Computed values

* MoTeSe (No. 187): r2SCAN+rVV10 V/N 23.0 Å^3/atom
* CaYCo2O6 (Amm2): r²SCAN V/N 9.9 Å^3/atom
* Ba3HfSn2O9 (No. 164): r²SCAN V/N 14.2 Å^3/atom
* Ta5Pt2Ge (No. 140): r²SCAN V/N 16.9 Å^3/atom
* Cs3AgTe2 (No. 63): GGA-PBE V/N 47.2 Å^3/atom
* Ti2TcMn (Fm-3m): GGA-PBEsol V/N 13.6 Å^3/atom
* LuCuSe2 (No. 122): r²SCAN V/N 25.7 Å^3/atom
* Ti6In2N (No. 164): r²SCAN V/N 16.3 Å^3/atom
* Li7N2F (No. 8): HSE V/N 8.9 Å^3/atom
* tetragonal WO3 (P4/ncc): r²SCAN V/N 13.5 Å^3/atom [measured: volume 13.74 Å³/atom (diffraction)]
* Li3GaO3 (Pm-3m): r2SCAN+rVV10 V/N 9.0 Å^3/atom
* RbAl2PS6 (I4cm): r²SCAN V/N 29.4 Å^3/atom